Relaxed structures from a DFT study of Pd on Zr's site in ZrSiO4 (I41/amd)

They can include metastable forms and reference structures, such as a clean host or a free molecule. Learned potentials proposed many of the starting structures, and made any amorphous part.

A periodic cell (O168PdSi42Zr41), relaxed in r2SCAN with forces of up to 0.10 eV/Å left:
252
Lattice="-13.2452 0 5.988 -6.6226 -13.2452 0 3.3113 3.3113 14.9701" pbc="T T T"
O -4.595 -8.277 0.38
Si -3.317 -4.968 0.745
O -6.622 -12.728 1.178
O -6.623 -10.289 1.186
Pd -6.626 -8.278 1.201
O -9.928 -12.806 1.824
O -3.312 -6.185 1.825
O -3.316 -3.751 1.823
Zr -3.311 -1.656 2.242
Si -6.623 -11.53 2.265
Si -6.623 -5.025 2.265
O -5.403 -1.674 2.666
O -1.218 -1.633 2.666
O -7.846 -8.28 2.753
O -5.405 -8.279 2.753
O -12.029 -11.589 3.315
O -7.842 -11.549 3.336
O -5.405 -11.548 3.337
O -7.841 -5.007 3.337
O -5.404 -5.006 3.336
Zr -9.938 -11.592 3.743
Zr -9.938 -4.961 3.745
Zr -3.307 -4.963 3.743
Si -6.622 -1.66 3.737
Si -6.625 -8.279 3.861
O -9.925 -9.49 4.162
O -9.926 -7.063 4.161
O -3.323 -7.064 4.16
O -9.933 -2.876 4.171
O -3.308 -2.874 4.165
O -3.313 -0.435 4.167
O -13.259 -9.491 4.811
O -13.258 -7.056 4.811
O -6.623 -2.875 4.815
O -6.623 -0.437 4.807
O 0.001 -0.434 4.816
O -6.626 -9.507 4.872
O -6.625 -7.049 4.87
Zr -13.252 -11.588 5.231
Si -9.935 -8.276 5.243
Zr -13.252 -4.948 5.238
Si -9.931 -1.652 5.238
Si -3.31 -1.655 5.239
Zr -6.623 -11.613 5.263
Zr -6.622 -4.942 5.262
O -17.776 -11.588 5.657
O -15.337 -11.585 5.663
O -11.157 -11.577 5.659
O -8.717 -11.587 5.668
O -11.156 -4.971 5.664
O -8.716 -4.965 5.671
O -4.528 -4.965 5.669
O -2.089 -4.973 5.659
O -15.397 -8.275 6.299
O -11.161 -8.274 6.306
O -8.714 -8.276 6.317
O -4.538 -8.279 6.314
O -8.712 -1.652 6.312
O -4.532 -1.655 6.308
O -2.088 -1.654 6.308
O -11.15 -1.645 6.312
Si -16.562 -11.586 6.731
Si -9.94 -11.584 6.736
Zr -13.256 -8.268 6.715
Si -9.938 -4.965 6.74
Si -3.305 -4.968 6.739
Zr -13.244 -1.613 6.732
Zr -6.621 -1.645 6.738
Zr -6.623 -8.277 6.802
O -13.251 -10.357 7.155
O -6.625 -10.377 7.182
O -13.249 -6.176 7.156
O -6.627 -6.179 7.177
O -13.243 -3.728 7.16
O -6.627 -3.739 7.164
O -6.623 0.447 7.155
O 0.001 0.429 7.168
O -16.558 -10.369 7.81
O -9.936 -10.364 7.808
O -9.936 -6.186 7.812
O -3.309 -6.191 7.806
O -9.938 -3.744 7.81
O -3.305 -3.745 7.806
O -9.939 0.443 7.81
O -3.317 0.439 7.802
Si -13.246 -11.578 8.229
Zr -16.511 -8.277 8.214
Zr -9.94 -8.276 8.239
Zr -3.302 -8.279 8.236
Si -13.243 -4.952 8.227
Si -6.626 -4.955 8.243
Zr -9.933 -1.652 8.231
Zr -3.309 -1.656 8.231
Si 0 1.645 8.247
O -14.456 -8.274 8.643
O -12.027 -8.274 8.646
O -7.844 -8.275 8.672
O -5.406 -8.28 8.672
O -5.407 -1.65 8.653
O -1.213 -1.659 8.653
O -12.026 -1.631 8.652
O -7.844 -1.65 8.654
O -14.466 -11.578 9.3
O -12.027 -11.58 9.301
O -14.462 -4.963 9.302
O -12.024 -4.961 9.303
O -7.845 -4.957 9.311
O -5.402 -4.958 9.302
O -1.222 1.646 9.313
O 1.222 1.646 9.313
Zr -16.554 -11.592 9.731
Si -13.238 -8.277 9.725
Si -6.625 -8.28 9.749
Zr -9.928 -4.964 9.736
Zr -3.307 -4.966 9.735
Si -6.625 -1.651 9.729
Si 0.006 -1.658 9.729
Si -13.244 -1.649 9.726
Zr -3.312 1.655 9.731
O -16.57 -9.491 10.147
O -3.309 -7.073 10.146
O -3.31 -2.862 10.144
O -3.313 -0.429 10.13
O -9.934 -9.496 10.154
O -9.933 -7.059 10.158
O -9.934 -2.872 10.152
O -9.933 -0.434 10.156
O -13.246 -9.496 10.796
O -6.635 -9.506 10.806
O -13.244 -7.057 10.793
O -6.627 -7.058 10.812
O -13.242 -2.872 10.793
O -6.626 -2.869 10.803
O -6.635 -0.427 10.794
O 0.014 -0.436 10.798
Si -16.561 -8.278 11.231
Si -9.929 -8.28 11.23
Si -3.31 -8.296 11.217
Zr -13.239 -4.966 11.221
Zr -6.597 -4.962 11.234
Si -9.93 -1.655 11.228
Si -3.311 -1.64 11.215
Zr 0 1.649 11.237
Zr -6.62 1.653 11.226
O -15.338 -11.584 11.647
O -4.526 -4.968 11.61
O -2.094 -4.968 11.607
O -17.776 -11.594 11.658
O -11.144 -4.969 11.652
O -8.7 -4.968 11.657
O -4.531 1.648 11.653
O -2.094 1.645 11.655
O 2.095 1.665 11.655
O -15.336 -8.279 12.294
O -11.152 -8.283 12.299
O -8.711 -8.282 12.304
O -4.542 -8.333 12.27
O -11.151 -1.658 12.299
O -8.711 -1.66 12.301
O -4.543 -1.601 12.268
O -2.079 -1.602 12.268
Zr -13.24 -8.28 12.722
Zr -6.612 -8.278 12.732
Si -9.92 -4.972 12.724
Si -3.309 -4.967 12.715
Zr -13.242 -1.665 12.727
Zr -6.612 -1.656 12.724
Zr -0.01 -1.659 12.723
Si -3.312 1.635 12.732
Si -9.93 1.653 12.726
O -13.243 -10.371 13.148
O -13.236 -6.19 13.138
O -13.236 -3.752 13.139
O -6.631 0.436 13.144
O -6.63 -10.372 13.153
O -6.57 -6.185 13.157
O -6.57 -3.748 13.155
O 0.009 0.434 13.151
O -3.308 -6.278 13.624
O -3.309 -3.656 13.623
O -16.555 -10.371 13.793
O -9.934 -10.385 13.801
O -9.921 -6.191 13.799
O -9.922 -3.754 13.8
O -9.927 0.432 13.797
O -3.312 0.422 13.811
Zr -9.929 -8.295 14.222
Zr -3.31 -8.204 14.184
Si -13.235 -4.972 14.213
Si -6.527 -4.966 14.233
Zr -9.927 -1.659 14.222
Zr -3.311 -1.729 14.183
Si -6.622 1.652 14.22
Si 0.001 1.653 14.223
O -14.457 -8.28 14.64
O -12.02 -8.278 14.64
O -7.84 -8.278 14.65
O -5.401 -8.275 14.644
O -12.02 -1.664 14.643
O -7.84 -1.66 14.648
O -5.401 -1.658 14.641
O -1.22 -1.659 14.641
O -14.457 -4.97 15.278
O -12.015 -4.972 15.284
O -7.785 -4.968 15.286
O -5.403 1.644 15.293
O -1.218 1.646 15.298
O -7.841 1.652 15.294
O 1.22 1.662 15.298
O -5.341 -4.966 15.354
Si -13.238 -8.281 15.715
Si -6.617 -8.276 15.717
Zr -9.935 -4.975 15.703
Si -6.616 -1.658 15.716
Zr -3.312 1.614 15.714
Zr -9.932 1.651 15.721
O -16.553 -9.507 16.12
O -9.934 -9.516 16.142
O -9.93 -7.068 16.14
O -9.928 -2.884 16.145
O -3.311 -0.516 16.148
O -9.933 -0.443 16.143
O -3.313 -2.955 16.157
O -13.23 -9.505 16.781
O -13.239 -7.062 16.788
O -6.624 -7.06 16.797
O -13.239 -2.877 16.789
O -6.622 -2.874 16.796
O -6.617 -0.441 16.795
Si -9.936 -8.291 17.21
Zr -13.27 -4.969 17.21
Zr -6.677 -4.965 17.199
Si -9.936 -1.662 17.216
Zr -6.623 1.655 17.213
O -11.169 -4.968 17.633
O -8.733 -4.969 17.631
O -4.528 1.632 17.634
O -8.713 1.66 17.643
O -15.323 -8.333 18.257
O -11.155 -8.28 18.286
O -11.155 -1.658 18.289
O -8.716 -1.658 18.29
Zr -13.255 -8.277 18.709
Si -9.958 -4.963 18.706
Si -9.932 1.675 18.72
O -13.298 -6.186 19.139
O -13.299 -3.749 19.139
O -6.612 2.874 19.131
O -9.933 0.45 19.789
O -9.932 2.888 19.799
Si -13.345 -4.967 20.215
O -12.026 -1.657 20.636

A periodic cell (O168PdSi42Zr41, charge +2), relaxed in r2SCAN with forces of up to 0.10 eV/Å left:
252
Lattice="-13.2452 0 5.988 -6.6226 -13.2452 0 3.3113 3.3113 14.9701" pbc="T T T"
Si -3.323 -4.991 0.753
O -6.631 -12.727 1.175
O -6.649 -10.283 1.168
Pd -6.746 -8.27 1.181
O -9.944 -12.803 1.827
O -3.37 -6.209 1.843
O -3.312 -3.764 1.819
Zr -3.311 -1.654 2.236
Si -6.638 -11.523 2.262
Si -6.644 -5.019 2.255
O -5.393 -8.264 2.652
O -5.408 -1.669 2.666
O -1.22 -1.635 2.656
O -7.84 -8.317 2.782
O -12.04 -11.568 3.325
O -7.852 -11.539 3.335
O -5.415 -11.546 3.328
O -7.851 -4.999 3.332
O -5.415 -5.01 3.312
Zr -9.946 -11.597 3.746
Zr -9.945 -4.957 3.745
Zr -3.318 -4.943 3.743
Si -6.626 -1.66 3.742
Si -6.561 -8.282 3.837
O -9.935 -9.489 4.162
O -9.926 -7.065 4.16
O -3.298 -7.066 4.206
O -9.936 -2.876 4.168
O -3.317 -2.87 4.156
O -3.319 -0.434 4.161
O -13.312 -9.48 4.836
O -13.319 -7.076 4.828
O -6.577 -7.049 4.845
O -6.622 -2.876 4.816
O -6.632 -0.436 4.809
O 0.001 -0.432 4.805
O -6.555 -9.505 4.856
Zr -13.266 -11.6 5.239
Si -9.919 -8.276 5.24
Zr -13.257 -4.954 5.236
Si -9.935 -1.653 5.239
Si -3.315 -1.652 5.234
Zr -6.628 -11.611 5.257
Zr -6.628 -4.943 5.257
O -2.085 -4.967 5.649
O -17.798 -11.559 5.663
O -11.169 -11.57 5.666
O -8.726 -11.585 5.664
O -15.36 -11.545 5.668
O -11.163 -4.984 5.665
O -8.72 -4.971 5.664
O -4.528 -4.964 5.653
O -11.157 -8.272 6.299
O -8.702 -8.279 6.31
O -4.526 -8.277 6.342
O -8.715 -1.651 6.314
O -4.535 -1.651 6.306
O -2.092 -1.654 6.299
O -11.156 -1.649 6.311
O -15.829 -8.26 6.357
Si -16.583 -11.552 6.741
Si -9.946 -11.582 6.737
Zr -13.186 -8.276 6.707
Si -9.94 -4.969 6.737
Si -3.304 -4.97 6.721
Zr -13.247 -1.638 6.738
Zr -6.624 -1.647 6.743
Zr -6.609 -8.278 6.795
O -6.633 -10.372 7.173
O -13.271 -10.346 7.161
O -13.265 -6.199 7.152
O -6.617 -6.179 7.171
O -13.255 -3.749 7.151
O -6.62 -3.742 7.165
O 0 0.439 7.155
O -6.632 0.454 7.153
O -9.937 -10.36 7.807
O -16.628 -10.329 7.826
O -9.933 -6.192 7.806
O -3.308 -6.189 7.798
O -9.939 -3.746 7.804
O -3.311 -3.748 7.789
O -3.322 0.443 7.809
O -9.943 0.466 7.809
Si -13.257 -11.576 8.231
Zr -9.907 -8.278 8.248
Si -13.252 -4.969 8.223
Si -6.62 -4.96 8.242
Zr -9.932 -1.649 8.223
Zr -3.307 -1.649 8.221
Si -0.005 1.65 8.24
Zr -3.296 -8.293 8.251
Zr -16.44 -8.274 8.373
O -14.419 -8.278 8.625
O -12.004 -8.281 8.634
O -12.028 -1.633 8.64
O -1.215 -1.632 8.63
O -7.831 -8.262 8.67
O -5.401 -8.285 8.671
O -5.4 -1.661 8.652
O -7.839 -1.642 8.657
O -14.48 -11.573 9.299
O -12.034 -11.578 9.3
O -14.476 -4.984 9.289
O -12.029 -4.971 9.291
O -7.838 -4.963 9.312
O -5.399 -4.965 9.316
O -1.227 1.647 9.308
O 1.219 1.653 9.306
Zr -16.569 -11.612 9.737
Si -13.199 -8.282 9.727
Zr -9.928 -4.964 9.722
Zr -3.302 -4.966 9.676
Si -6.617 -1.654 9.727
Si -13.245 -1.647 9.716
Si 0.005 -1.639 9.701
Zr -3.316 1.653 9.729
Si -6.614 -8.273 9.75
O -9.93 -2.875 10.141
O -3.263 -2.879 10.127
O -9.933 -0.439 10.146
O -16.544 -9.49 10.194
O -9.925 -9.498 10.153
O -9.924 -7.061 10.152
O -3.352 -7.074 10.164
O -3.341 -0.44 10.158
O -13.237 -9.501 10.79
O -6.646 -9.502 10.803
O -13.234 -7.061 10.782
O -6.601 -7.052 10.817
O -13.245 -2.872 10.778
O -6.623 -2.871 10.805
O -6.597 -0.439 10.806
O 0.008 -0.429 10.789
Si -9.92 -8.279 11.228
Si -3.321 -8.321 11.214
Zr -13.234 -4.962 11.201
Zr -6.616 -4.958 11.236
Si -9.928 -1.661 11.219
Si -3.298 -1.674 11.211
Zr -6.624 1.649 11.225
Zr 0 1.664 11.225
Si -16.542 -8.279 11.284
O -2.072 -5.087 11.521
O -15.335 -11.604 11.647
O -11.136 -4.967 11.637
O 2.091 1.65 11.648
O -17.775 -11.604 11.65
O -8.694 -4.967 11.65
O -4.503 -4.825 11.663
O -2.093 1.647 11.654
O -4.532 1.655 11.654
O -4.553 -8.403 12.264
O -15.315 -8.28 12.325
O -11.143 -8.283 12.295
O -8.705 -8.276 12.303
O -4.489 -1.756 12.328
O -11.147 -1.66 12.289
O -8.707 -1.661 12.292
O -2.083 -1.623 12.289
Si -3.255 -5.157 12.611
Zr -13.224 -8.287 12.725
Zr -6.615 -8.288 12.732
Si -9.918 -4.969 12.713
Zr -13.24 -1.653 12.707
Zr -6.625 -1.661 12.724
Zr 0.011 -1.62 12.689
Si -9.93 1.645 12.722
Si -3.311 1.664 12.722
O -13.242 -10.38 13.145
O -6.639 -10.375 13.15
O -13.221 -6.192 13.111
O -13.222 -3.743 13.111
O -6.606 0.425 13.147
O -6.552 -6.187 13.154
O -6.583 -3.749 13.164
O -0.001 0.436 13.153
O -3.411 -6.37 13.581
O -2.787 -3.883 13.698
O -16.554 -10.377 13.787
O -9.93 -10.378 13.808
O -9.914 -6.186 13.791
O -9.912 -3.755 13.793
O -9.927 0.427 13.796
O -3.314 0.435 13.801
Zr -9.924 -8.282 14.218
Zr -3.332 -8.299 14.187
Si -13.221 -4.967 14.169
Si -6.535 -4.973 14.228
Zr -9.927 -1.659 14.213
Zr -3.297 -1.59 14.201
Si -6.617 1.645 14.22
Si -0.006 1.657 14.224
O -14.45 -8.275 14.649
O -12.014 -8.287 14.634
O -5.411 -8.293 14.645
O -7.828 -1.667 14.639
O -5.385 -1.672 14.64
O -1.232 -1.679 14.647
O -12.016 -1.647 14.624
O -7.846 -8.27 14.651
O -1.924 -4.571 14.683
O -14.445 -4.966 15.229
O -12.007 -4.972 15.251
O -7.773 -4.982 15.299
O -5.331 -4.939 15.343
O -7.836 1.643 15.292
O -5.394 1.641 15.292
O -1.227 1.642 15.298
O 1.214 1.662 15.296
Si -13.227 -8.292 15.715
Si -6.625 -8.276 15.72
Zr -9.923 -4.974 15.688
Si -6.61 -1.668 15.715
Zr -9.933 1.639 15.71
Zr -3.315 1.664 15.736
O -16.54 -9.518 16.107
O -9.934 -7.056 16.139
O -9.929 -2.896 16.138
O -3.398 -2.936 16.119
O -9.925 -0.453 16.136
O -3.309 -0.506 16.13
O -9.938 -9.5 16.152
O -13.247 -2.867 16.742
O -13.225 -9.511 16.784
O -13.216 -7.068 16.779
O -6.62 -7.052 16.794
O -6.62 -2.887 16.794
O -6.613 -0.45 16.791
Zr -13.242 -4.967 17.117
Si -9.944 -8.272 17.217
Zr -6.701 -4.969 17.225
Si -9.93 -1.672 17.206
Zr -6.629 1.649 17.209
O -11.184 -4.986 17.619
O -8.715 1.643 17.638
O -4.53 1.635 17.634
O -8.747 -4.968 17.651
O -15.332 -8.354 18.253
O -11.164 -8.266 18.293
O -11.153 -1.662 18.278
O -8.72 -1.681 18.29
Zr -13.266 -8.291 18.705
Si -9.989 -4.97 18.705
Si -9.936 1.645 18.709
O -13.291 -3.714 19.026
O -13.413 -6.175 19.105
O -6.62 2.876 19.136
O -9.942 0.427 19.784
O -9.931 2.851 19.8
Si -13.484 -4.902 20.066
O -12.041 -1.691 20.633

A periodic cell (O168PdSi42Zr41, charge -3, atomic moments summing to 1 μB), relaxed in r2SCAN:
252
Lattice="-13.2452 0 5.988 -6.6226 -13.2452 0 3.3113 3.3113 14.9701" pbc="T T T"
O -4.415 -8.277 0.397
Si -3.307 -4.963 0.749
O -6.624 -10.488 1.1
O -6.621 -12.9 1.24
O -9.926 -12.818 1.815
O -3.286 -6.163 1.84
O -3.317 -3.737 1.818
Si -6.623 -11.613 2.233
Si -6.623 -4.943 2.235
Zr -3.31 -1.654 2.247
O -1.226 -1.688 2.682
O -5.394 -1.62 2.682
O -8 -8.278 2.968
O -5.244 -8.278 2.968
O -12.032 -11.611 3.317
O -7.839 -11.588 3.328
O -7.84 -4.966 3.328
O -5.406 -4.968 3.328
Zr -9.932 -11.576 3.74
Zr -9.933 -4.981 3.742
Zr -3.315 -4.979 3.744
Si -6.62 -1.646 3.743
Si -6.622 -8.278 3.764
O -10.023 -9.526 4.214
O -10.022 -7.03 4.215
O -3.22 -7.029 4.216
O -9.932 -2.878 4.164
O -3.316 -2.876 4.171
O -3.302 -0.434 4.171
O -13.204 -9.502 4.803
O -13.204 -7.05 4.805
O -6.619 -2.868 4.811
O -6.625 -0.433 4.825
O -0.002 -0.442 4.812
O -6.62 -9.503 4.873
O -6.622 -7.053 4.873
Zr -13.244 -11.582 5.238
Zr -6.623 -11.571 5.233
Si -9.953 -8.279 5.241
Zr -13.244 -4.969 5.237
Zr -6.623 -4.984 5.235
Si -9.931 -1.661 5.238
Si -3.309 -1.655 5.238
O -17.754 -11.614 5.648
O -15.324 -11.586 5.671
O -11.16 -11.614 5.672
O -8.715 -11.588 5.669
O -8.717 -4.962 5.671
O -4.53 -4.963 5.672
O -11.159 -4.938 5.677
O -2.082 -4.94 5.68
O -15.249 -8.278 6.244
O -11.152 -8.279 6.346
O -8.726 -8.279 6.312
O -4.515 -8.278 6.316
O -11.147 -1.671 6.313
O -8.712 -1.661 6.31
O -4.529 -1.652 6.312
O -2.09 -1.658 6.313
Si -16.552 -11.592 6.736
Si -9.936 -11.592 6.734
Zr -13.246 -8.278 6.742
Zr -6.623 -8.278 6.726
Si -9.936 -4.961 6.74
Si -3.31 -4.962 6.741
Zr -13.247 -1.656 6.731
Zr -6.623 -1.657 6.731
O -13.233 -10.376 7.162
O -6.625 -10.373 7.179
O -13.235 -6.186 7.166
O -6.632 -6.184 7.176
O -13.247 -3.75 7.159
O -6.63 -3.742 7.158
O -6.625 0.429 7.167
O 0.002 0.433 7.162
O -16.532 -10.392 7.827
O -9.936 -10.375 7.811
O -9.937 -6.181 7.813
O -3.309 -6.184 7.809
O -9.926 -3.746 7.818
O -3.316 -3.741 7.811
O -9.935 0.424 7.801
O -3.308 0.435 7.805
Si -13.244 -11.593 8.234
Zr -16.617 -8.277 8.222
Zr -9.939 -8.277 8.228
Zr -3.312 -8.279 8.233
Si -13.243 -4.965 8.233
Si -6.629 -4.959 8.233
Zr -9.938 -1.654 8.234
Zr -3.311 -1.655 8.241
Si 0 1.649 8.237
O -14.464 -8.281 8.643
O -12.021 -8.281 8.682
O -7.849 -8.275 8.654
O -5.407 -8.283 8.657
O -12.016 -1.688 8.672
O -7.846 -1.661 8.653
O -5.406 -1.652 8.655
O -1.216 -1.651 8.655
O -18.65 -11.589 9.314
O -14.458 -11.598 9.309
O -12.023 -11.589 9.305
O -14.456 -4.952 9.312
O -12.022 -4.965 9.305
O -7.846 -4.958 9.309
O -5.405 -4.957 9.292
O -1.221 1.641 9.306
O 1.221 1.652 9.307
Zr -16.559 -11.574 9.73
Si -13.263 -8.281 9.727
Si -6.629 -8.282 9.725
Zr -9.929 -4.966 9.737
Zr -3.31 -4.967 9.742
Si -13.245 -1.663 9.73
Si -6.627 -1.653 9.727
Si 0.005 -1.651 9.727
Zr -3.311 1.655 9.73
O -3.314 -0.427 10.128
O -16.467 -9.526 10.205
O -9.927 -9.5 10.156
O -9.93 -7.058 10.156
O -3.312 -7.075 10.152
O -9.927 -2.875 10.162
O -3.31 -2.857 10.153
O -9.928 -0.435 10.151
O -13.255 -9.499 10.806
O -6.65 -9.509 10.787
O -13.256 -7.061 10.803
O -6.627 -7.061 10.794
O -13.24 -2.876 10.811
O -6.627 -2.871 10.797
O -6.643 -0.429 10.79
O 0.026 -0.427 10.79
Si -16.535 -8.277 11.231
Si -9.931 -8.28 11.226
Si -3.311 -8.3 11.224
Zr -13.248 -4.968 11.226
Zr -6.604 -4.967 11.232
Si -9.927 -1.65 11.227
Si -3.31 -1.633 11.227
Zr -6.626 1.653 11.228
Zr 0 1.655 11.23
O -11.157 -4.968 11.643
O -4.535 -4.966 11.594
O -2.085 -4.967 11.591
O -17.775 -11.6 11.656
O -15.33 -11.615 11.662
O -8.721 -4.967 11.657
O -4.532 1.65 11.652
O -2.096 1.645 11.65
O 2.095 1.669 11.651
O -4.56 -8.371 12.25
O -15.327 -8.278 12.329
O -11.156 -8.282 12.289
O -8.714 -8.275 12.299
O -8.712 -1.651 12.303
O -11.152 -1.645 12.293
O -4.559 -1.564 12.252
O -2.062 -1.562 12.252
Zr -13.245 -8.278 12.725
Zr -6.609 -8.275 12.721
Si -9.944 -4.968 12.725
Si -3.308 -4.966 12.702
Zr -13.242 -1.651 12.719
Zr -6.607 -1.658 12.724
Zr -0.012 -1.659 12.726
Si -9.932 1.647 12.724
Si -3.313 1.642 12.73
O -6.639 -10.374 13.143
O -13.236 -6.184 13.146
O -6.621 -6.183 13.138
O -13.231 -3.743 13.148
O -6.621 -3.749 13.138
O -6.634 0.442 13.145
O 0.016 0.442 13.144
O -13.244 -10.369 13.151
O -3.31 -6.346 13.496
O -3.309 -3.586 13.495
O -16.553 -10.377 13.79
O -9.936 -10.362 13.78
O -9.97 -6.195 13.785
O -9.97 -3.739 13.783
O -9.938 0.431 13.801
O -3.312 0.44 13.813
Zr -9.931 -8.275 14.217
Zr -3.311 -8.217 14.231
Si -13.239 -4.964 14.219
Si -6.647 -4.966 14.232
Zr -9.931 -1.662 14.222
Zr -3.31 -1.715 14.233
Si -6.625 1.656 14.222
Si 0 1.656 14.221
O -12.025 -8.277 14.639
O -5.426 -8.302 14.626
O -12.024 -1.653 14.638
O -5.425 -1.631 14.628
O -1.197 -1.63 14.63
O -14.459 -8.281 14.651
O -7.853 -8.274 14.652
O -7.854 -1.656 14.654
O -7.934 -4.965 15.223
O -14.467 -4.964 15.271
O -12.031 -4.966 15.299
O 1.217 1.649 15.292
O -7.846 1.656 15.291
O -5.407 1.663 15.292
O -1.219 1.665 15.292
O -5.52 -4.965 15.364
Si -13.238 -8.281 15.72
Si -6.625 -8.281 15.718
Zr -9.936 -4.967 15.729
Pd -3.312 -4.966 15.713
Si -6.625 -1.65 15.719
Zr -9.933 1.658 15.717
Zr -3.31 1.656 15.713
O -16.555 -9.507 16.114
O -9.942 -9.492 16.136
O -9.947 -7.061 16.144
O -9.946 -2.865 16.142
O -3.311 -2.757 16.071
O -9.94 -0.43 16.146
O -3.31 -0.346 16.21
O -13.219 -9.505 16.782
O -13.237 -7.06 16.786
O -6.646 -7.079 16.806
O -13.242 -2.871 16.783
O -6.645 -2.851 16.808
O -6.618 -0.422 16.784
Si -9.94 -8.28 17.215
Zr -13.257 -4.966 17.221
Zr -6.561 -4.966 17.202
Si -9.939 -1.65 17.218
Zr -6.616 1.657 17.218
O -8.711 -4.964 17.615
O -8.713 1.663 17.64
O -11.151 -4.964 17.657
O -4.534 1.686 17.651
O -15.308 -8.37 18.239
O -11.156 -8.278 18.291
O -11.157 -1.658 18.289
O -8.719 -1.636 18.287
Zr -13.259 -8.275 18.714
Si -9.909 -4.964 18.707
Si -9.932 1.671 18.718
O -13.25 -6.185 19.129
O -13.251 -3.749 19.128
O -6.614 2.869 19.138
O -9.936 0.433 19.772
O -9.93 2.874 19.802
Si -13.223 -4.967 20.22
O -12.014 -1.659 20.641
